Formula & Space group & Functional & Atomic volume [Å³ per atom] & experiment \\
\hline
SnGe$_5$Se$_3$Te$_2$S & Cm, no. 8 & DFT (PBEsol) & 23.6 & - \\
AlBiO3 & C2/m & DFT (PBEsol) & 12.1 & - \\
Co2ZnSi & Cmmm & DFT (r2SCAN) & 10.8 & - \\
NiAs-type IrSn & P63/mmc & SOGGA & 19.0 & volume 19.05 Å³/atom (diffraction) \\
K$_2$Ag$_2$ZrTe$_4$ & C222, no. 21 & SCAN+rVV10 & 32.7 & - \\
Tl$_2$TeCl$_4$IBr & I4, no. 79 & DFT (r2SCAN) & 32.3 & - \\
InSbTe3 & P2/m & r2SCAN+D3(BJ) & 31.9 & - \\
VCo$_5$ & C2/m, no. 12 & SevenNet-0 (machine-learned potential) & 10.8 & - \\